{"formula": "tetragonal Sn₂GeSi", "sg": "P4̄m2", "case": "+1% biaxial strain in the (001) plane", "xc": "MACE-MPA-0 (machine-learned potential)", "average volume per atom [A^3/atom]": 28}
{"formula": "BaPbO3", "sg": "Imma", "case": "+1.6% biaxial strain in the (001) plane", "observed": "unstrained BaPbO3 (Imma): volume 15.44 Å³/atom (diffraction)", "xc": "GGA-PBEsol", "average volume per atom [A^3/atom]": 16}
{"formula": "monoclinic Ir₃Mn₃La₂Ge₄", "sg": "P2/m", "case": "+1.5% biaxial strain in the (001) plane", "xc": "GGA-PBEsol", "unit-cell edge length a [Å]": 5.546, "length of lattice vector b [Å]": 7.789, "c-axis length [Å]": 5.458, "volumetric mass density [g/cm³]": 10.58, "⟨dNN⟩ [Å]": 2.611, "min. Ge–1NN distance [Å]": 2.485}
{"formula": "orthorhombic Al₂CuIr", "sg": "Cmme", "case": "-1.2% biaxial strain in the (010) plane", "xc": "GGA-PBE", "DOS near EF (about ±0.2 eV) [states/eV per atom]": 0.073}
{"formula": "Ti3NiSi4", "sg": "Pmm2", "case": "at 8 GPa", "xc": "GGA-PBE", "unit-cell edge length a [Å]": 3.598, "length of lattice vector b [Å]": 6.772, "c-axis length [Å]": 4.435, "volumetric mass density [g/cm³]": 4.835, "⟨dNN⟩ [Å]": 2.438, "min. Ti–1NN distance [Å]": 2.490}
{"formula": "MoC", "sg": "P63/mmc", "xc": "GGA-PBEsol", "DOS near EF (about ±0.2 eV) [states/eV per atom]": 0.374, "mean carrier speed at the Fermi energy [10⁵ m/s]": 3.834}
{"formula": "rhombohedral NbTe₂", "sg": "R3m", "case": "on the lattice of MoTe2", "observed": "unstrained NbTe2 (monoclinic distorted 1T, C2/m): highest zone-centre phonon 254.1 cm⁻¹ (Raman spectroscopy)", "xc": "rVV10", "remark": "without LO-TO splitting", "highest Γ-point phonon frequency [cm^-1]": 248}
{"formula": "VTe₂", "case": "two-dimensional structure", "xc": "RPBE", "largest on-site spin moment [Bohr magnetons]": 1.060}